First-principles data

DFT-HSE06 predicts that Rb2NaIrBr6 in P-3m1 has an a-axis lattice constant of 7.529 Å, a unit-cell edge length c of 7.126 Å, a ρ of 4.109 g/cm³, an average nearest-neighbor distance ⟨dNN⟩ of 2.752 Å and a shortest interatomic distance of 2.503 Å.
HSE03 gives a Ti2PtAgAl2(11-20) slab in P-6m2 (4.4 Å thick layer) a calculated band gap of 0.00 eV.
DFT-r2SCAN predicts that a neutral C interstitial in LaAl2C2 in P-3m1 (30-atom cell) has a largest displacement magnitude among host-lattice atoms of 0.480 Å.
PBEsol+DMFT gives a neutral copper vacancy (V_Cu) in Hf2FeCu in Fm-3m (32-atom supercell) a highest long-lived on-site d-electron moment in the paramagnetic (PM) phase of 0.534 Bohr magnetons and a largest instantaneous d-shell magnetic moment of 1.791 Bohr magnetons.
DFT-PBEsol predicts that a neutral sulfur vacancy (V_S) (site 4 of 8) in Cd3Hg4ZnS8 in Pm (32-atom supercell) has a calculated largest energy gap near the Fermi level of 0.947 eV and a calculated energy gap between occupied and unoccupied states of 0.947 eV.
DFT-r2SCAN gives nickel substituting for manganese (Ni_Mn) in Rb2MnF5 in P4/mmm (on 1 of 4 sublattice sites) (remark: doubtful: the moment doesn't fit the electron count, so bands are partly filled on this k-mesh) a total spin moment per cell of 2.366 Bohr magnetons and a largest local magnetic moment (spin contribution) of 3.375 Bohr magnetons.
DFT-HSE06 gives La2ZnIrO6 in P21/c an a-axis lattice constant of 5.563 Å, a lattice parameter b of 5.750 Å, a unit-cell edge length c of 9.596 Å, a ρ of 8.345 g/cm³, an average nearest-neighbor distance ⟨dNN⟩ of 2.094 Å and a lattice angle β of the conventional cell of 125.1 degrees. In the lab, La2ZnIrO6 (P21/c) shows a = 5.599, b = 5.682 Å (300 K, powder XRD, on the paper's own axes).
MS-B86bl predicts that a (110) film of HfZrCSi (about 12 Å thick (on the ordered crystal's own axes)) has an E_vac − EF of 4.43 eV.
rev-vdW-DF2 predicts that Hf2TiS3Se3 in R3 has a median optical transition energy E_med of 1.876 eV.
DFT-PBEsol gives a La6AgGa(100) slab in I4/mmm (8.0 Å thick layer) a density of states within about 0.2 eV of the Fermi energy of 1.208 states/eV per atom.
DFT (LDA) gives tin substituting for aluminum (Sn_Al) in Ag4Zn2Al in Cmmm (on 1 of 4 sublattice sites) (remark: doubtful: it includes the strain energy of another functional's geometry) a substitution energy E_sub of 0.69 eV.
DFT-r2SCAN gives a Ti2CrIr(110) slab in Fm-3m (6.4 Å thick layer) a surface energy γ of 2.26 J m-2.